TbB4 (P4/mbm): calculated and measured properties

Lattice constant a: experiment: 7.118 Å (tetragonal); 7.119 Å (295 K, synchrotron powder XRD); 7.12 Å; 7.119 Å (tetragonal) | calculated: MS2 7.063 Å; PBE0 7.089 Å; GGA-PBE 7.117 Å; SCAN 7.078 Å; r²SCAN+D3 7.085 Å; GGA-PBEsol 7.073 Å; r²SCAN 7.109 Å; revPBE 7.152 Å; HSE06 7.092 Å; HSE06+D3 7.024 Å; BEEF-vdW 7.113 Å; LDA 7.015 Å; AM05 7.067 Å; revTPSS 7.078 Å
Density: experiment: 6.5 g/cm³ (tetragonal) | calculated: r²SCAN 6.6 g/cm³; GGA-PBE 6.57 g/cm³
Lattice constant c: experiment: 4.029 Å (295 K, synchrotron powder XRD); 4.029 Å (tetragonal) | calculated: SCAN 4.014 Å; rVV10 4.047 Å; r²SCAN0 4.015 Å; PBE0 4.018 Å; MS2 4.009 Å; optB88-vdW 4.033 Å; r²SCAN 4.025 Å; vdW-DF2 4.087 Å; HSE06 4.018 Å; r²SCAN+D3 4.008 Å; r²SCAN+D4 4.011 Å; rev-vdW-DF2 4.017 Å; GGA-PBE 4.032 Å; GGA-PBEsol 3.998 Å